DFT results

According to r2SCAN+rVV10, WReTe4 (P-6m2) (at 6 GPa) has a lattice constant a of 3.505 Å, a lattice constant c of 13.12 Å, a density of 10.47 g/cm³ and a mean distance to the nearest neighbour of 2.682 Å.

At the r2SCAN+D3(BJ) level, Bi5SbSe2Te7 (P3m1) shows a lattice constant a of 4.318 Å, a lattice constant c of 30.84 Å, a density of 7.396 g/cm³ and a mean distance to the nearest neighbour of 3.043 Å.

According to PBE+U, Gd2Au6Zn3 (R-3c) has a lattice constant a of 8.237 Å and a lattice constant c of 22.37 Å.

According to DFT (PBEsol), Al8BC5 (R-3m) (ε_[0001] = -1.6%, uniaxial) has a lattice constant a of 3.376 Å, a lattice constant c of 49.74 Å, a density of 2.909 g/cm³, a mean distance to the nearest neighbour of 1.976 Å, a shortest distance from C to its first shell of neighbours of 1.907 Å and a longest distance from C to its first shell of neighbours of 2.181 Å.

At the DFT (PBEsol) level, rhenium trioxide (P6322) (-1.5% (0001) biaxial strain) shows a lattice constant a of 4.775 Å, a lattice constant c of 4.494 Å, a density of 8.766 g/cm³, a mean distance to the nearest neighbour of 1.882 Å, a shortest distance from Re to its first shell of neighbours of 1.882 Å and a longest distance from Re to its first shell of neighbours of 1.882 Å. Experiment gives unstrained ReO3 (P6322) a = 4.85, c = 4.48 Å (powder X-ray diffraction). Experiment gives unstrained ReO3 (cubic, Pm-3m) a density of 7.424 g/cm³ (293 K, X-ray density).

At the rev-vdW-DF2 level, SnWTe4 (P-6m2) (+1.5% (0001) biaxial strain) shows a lattice constant a of 3.678 Å, a lattice constant c of 14.87 Å, a density of 7.752 g/cm³, a mean distance to the nearest neighbour of 2.928 Å, a shortest distance from W to its first shell of neighbours of 2.767 Å and a longest distance from W to its first shell of neighbours of 2.767 Å.

At the DFT (PBE) level, ordered Sn0.125Si0.875C (Pm) (-0.75% (001) biaxial strain) shows a lattice constant a of 5.430 Å, a lattice constant b of 3.128 Å, a lattice constant c of 10.37 Å, a density of 3.877 g/cm³, a mean distance to the nearest neighbour of 1.897 Å and a shortest distance from Sn to its first shell of neighbours of 2.064 Å.

According to DFT (PBEsol), Nd2BiO2 (I4/mmm) has a lattice constant a of 3.928 Å, a lattice constant c of 13.63 Å, a density of 8.361 g/cm³, a mean distance to the nearest neighbour of 2.538 Å, a shortest distance from Nd to its first shell of neighbours of 2.279 Å and a longest distance from Nd to its first shell of neighbours of 2.279 Å. In the lab, it shows a = 3.993 Å (powder).

At the r2SCAN meta-GGA level, K2TiMoO6 (P4/mmm) (at 10 GPa) shows a lattice constant a of 3.848 Å, a lattice constant c of 7.751 Å, a density of 4.601 g/cm³, a mean distance to the nearest neighbour of 2.053 Å, a shortest distance from O to its first shell of neighbours of 1.853 Å and a longest distance from O to its first shell of neighbours of 2.023 Å.

At the DFT (PBE) level, ordered In0.5Al0.5Sb (R3m) shows a lattice constant a of 4.545 Å, a lattice constant c of 22.28 Å, a density of 4.815 g/cm³, a mean distance to the nearest neighbour of 2.740 Å, a shortest distance from In to its first shell of neighbours of 2.823 Å and a longest distance from In to its first shell of neighbours of 2.867 Å.

At the DFT (PBEsol) level, ZrSiC2 (P63mc) (+2% (0001) biaxial strain) shows a lattice constant a of 3.352 Å, a lattice constant c of 11.11 Å, a density of 4.403 g/cm³, a mean distance to the nearest neighbour of 1.982 Å, a shortest distance from Si to its first shell of neighbours of 1.895 Å and a longest distance from Si to its first shell of neighbours of 2.013 Å.

At the DFT (PBEsol) level, GeSi2N4 (P21/m) (-0.5% biaxial strain in the (010) plane) shows a lattice constant a of 7.709 Å, a lattice constant b of 2.971 Å, a lattice constant c of 7.734 Å, a density of 3.987 g/cm³, a mean distance to the nearest neighbour of 1.744 Å and a shortest distance from Si to its first shell of neighbours of 1.726 Å.

According to r2SCAN meta-GGA, Au3TaS2Te2 (Cmm2) (-0.8% (010) biaxial strain) has a lattice constant a of 8.315 Å, a lattice constant b of 8.963 Å, a lattice constant c of 6.025 Å, a density of 8.070 g/cm³, a mean distance to the nearest neighbour of 2.489 Å and a shortest distance from Te to its first shell of neighbours of 2.676 Å.

According to DFT (PBEsol), a sheet of GeSe has a lattice constant a of 3.940 Å, a lattice constant b of 4.052 Å, a mean distance to the nearest neighbour of 2.506 Å, a height between the outermost atoms of 2.652 Å, a shortest distance from Se to its first shell of neighbours of 2.506 Å and a longest distance from Se to its first shell of neighbours of 2.670 Å.

At the DFT-LDA level, Ti3Nb3C4 (P3m1) shows a lattice constant a of 3.067 Å, a lattice constant c of 15.03 Å, a density of 6.381 g/cm³ and a mean distance to the nearest neighbour of 2.106 Å.

According to DFT (PBEsol), Ni (Fm-3m) (at 3 GPa) has a lattice constant a of 3.447 Å, a density of 9.520 g/cm³, a mean distance to the nearest neighbour of 2.437 Å, a shortest distance from Ni to its first shell of neighbours of 2.437 Å, a longest distance from Ni to its first shell of neighbours of 2.437 Å and a change in volume of -1.370 %. As measured, Ni (Fm-3m) at ambient pressure has a density of 8.902 g/cm³ (at STP). As measured, Ni (fcc, Fm-3m) at ambient pressure has a = 3.52 Å (298 K).